DFT results

r²SCAN run on monoclinic K2OsO2F4 (C2/m) (remark: doubtful: two programs disagree under PBEsol) finished: atomic volume = 14.7 A^3/atom
WC run on cubic intermetallic MnNiSn (F-43m) finished: atomic volume = 16.2 A^3/atom
GFN1-xTB (tight binding) run on TiRh7 (Fm-3m), -2% biaxial strain in the (110) plane finished: atomic volume = 13.8 A^3/atom
GFN1-xTB (tight binding) run on Sn (Cmcm) finished: atomic volume = 37.2 A^3/atom [expt.: Sn (I41/amd): volume = 27.06 Å³/atom (298 K, diffraction)]
PET-OMAD-S (machine-learned potential) run on tetragonal intermetallic Pt4Ag3Sn (I4/mmm) finished: atomic volume = 16.1 A^3/atom
GGA-PBEsol run on ζ-CoZn13 finished: atomic volume = 13.6 A^3/atom [expt.: volume = 14.32 Å³/atom (diffraction)]
HSE run on trigonal Cd3STe2 (P3m1) finished: atomic volume = 31.9 A^3/atom
r2SCAN+D3(BJ) run on triclinic InSeCl7 (P1), P = 2 GPa finished: atomic volume = 25.1 A^3/atom
rev-vdW-DF2 run on monoclinic PNO2F6 (C2/m) finished: atomic volume = 11.8 A^3/atom
r²SCAN run on orthorhombic cesium zinc sulfide Cs2ZnS2 (Ibam) finished: atomic volume = 32.4 A^3/atom
GGA-PBEsol run on monoclinic NaSnF2I (P21/m) finished: atomic volume = 22.7 A^3/atom
PET-OMat-S (machine-learned potential) run on In2N (P63mc) finished: atomic volume = 18.2 A^3/atom